compound & symmetry & system & functional & remark & volume per atom [Å3/atom] & experimental value \\
\hline
tetragonal cobalt zinc oxide CoZnO2 & P-4m2 & - & rigid-ion Morse (force field) & - & 11.8 & - \\
tetragonal scandium indium nitride Sc5In2N7 & I4/mmm & - & PET-OMat-S (machine-learned potential) & - & 12.0 & - \\
wurtzite AlN & P63mc & - & DFT (LDA) & - & 10.3 & volume = 10.43 Å³/atom (diffraction) \\
Li3VO4 & Pnma & +3% uniaxial strain along [001] & PET-OMAD-S+D3(BJ) (machine-learned potential) & - & 10.4 & unstrained Li3VO4 (Pmn21): volume = 10.65 Å³/atom (diffraction) \\
cubic ordered W3Ga0.5Al0.5 & Pm-3 & - & PET-MAD-S 1.6 (machine-learned potential) & - & 15.4 & - \\
alpha-B6O & - & - & DFT (r2SCAN) & - & 7.3 & volume = 7.34 Å³/atom (diffraction) \\
rhombohedral BaSnHfZrO6 & R3m & - & MACE-MPA-0 (machine-learned potential) & - & 15.2 & - \\
Mg3Sb2P4 & P-43m & +2.4% biaxial strain in the (001) plane & DFT-PBEsol & - & 25.8 & - \\
monoclinic hafnium vanadium molybdenum silicide HfVMoSi6 & P2 & - & PET-MAD-S 1.6 (machine-learned potential) & - & 13.8 & - \\
cubic intermetallic PtTl4 & Im-3m & under 2 GPa & DFT-PBEsol & - & 27.0 & - \\
Na & Im-3m & - & PET-OMat-S (machine-learned potential) & - & 36.9 & volume = 37.71 Å³/atom (5 K, diffraction) \\
orthorhombic potassium scandium hafnium oxide KScHf2O6 & Amm2 & under 10 GPa & PET-MAD-S 1.6 (machine-learned potential) & - & 13.0 & - \\
Zn5S3Se2 & R3m & - & DFT-PBE & - & 21.5 & - \\
tetragonal CdGeO2 & P4mm & under 1 GPa & rev-vdW-DF2 & doubtful: it relaxed to a cell whose proportions differ from the given one's by over 8% & 13.9 & - \\
hexagonal barium zirconium telluride BaZrTe3 & P63/mmc & - & DFT-PBE & - & 34.9 & - \\
Sr2ZrSnO6 & P4/mbm & - & DFT-PBEsol & - & 13.5 & - \\
skippenite (Bi2Se2Te) & R-3m & - & DFT (LDA) & - & 29.0 & volume = 29.43 Å³/atom (diffraction) \\
monoclinic indium aluminum oxide InAlO3 & C2/m & - & DFT-PBE & - & 11.3 & - \\
monoclinic Li6SbAsO8 & P2 & - & SevenNet-l3i5 (machine-learned potential) & - & 9.3 & - \\
tetragonal lutetium niobium oxide LuNbO4 & P-4m2 & under 16 GPa & DFT (r2SCAN) & - & 10.4 & - \\
orthorhombic ordered Ge0.5Si0.5O2 & Cmmm & ε_[100] = +2%, uniaxial & PET-OMat-S+D3(BJ) (machine-learned potential) & - & 8.8 & - \\
orthorhombic intermetallic Fe3Ni2 & Fmmm & - & DFT-PBEsol & - & 10.8 & - \\
rutile TiO2 & - & -1.5% (100) biaxial strain & optB86b-vdW & - & 10.4 & unstrained TiO2 (P42/mnm): volume = 10.39 Å³/atom (diffraction) \\
orthorhombic AlGaPAs & Pmc21 & under 1 GPa & CHGNet 0.3.0 (machine-learned potential) & - & 21.7 & - \\
orthorhombic Cs3Cl2Br & Immm & ε_[100] = -2.4%, uniaxial & DFT-PBEsol & - & 42.6 & - \\
monoclinic scandium indium aluminum nitride ScInAlN3 & C2/c & - & PET-OMAD-S (machine-learned potential) & - & 10.8 & - \\
orthorhombic InGaPSb & Pmm2 & - & DFT (LDA) & - & 26.1 & - \\
hexagonal copper oxide CuO & P63/mmc & under 4.5 GPa & PBE+D3(BJ) & - & 11.5 & CuO (C2/c) at ambient pressure: volume = 10.13 Å³/atom (diffraction) \\
Nb & Im-3m & - & RPBE & - & 18.4 & volume = 17.98 Å³/atom (diffraction) \\
cubic SbO & Pm-3m & - & DFT-PBEsol & - & 16.4 & - \\
orthorhombic scandium titanium oxide ScTi3O4 & Cmmm & - & MACE-MPA-0 (machine-learned potential) & - & 10.3 & - \\
YAlN2 & P3m1 & -2.4% biaxial strain in the (0001) plane & DFT-PBEsol & - & 13.7 & - \\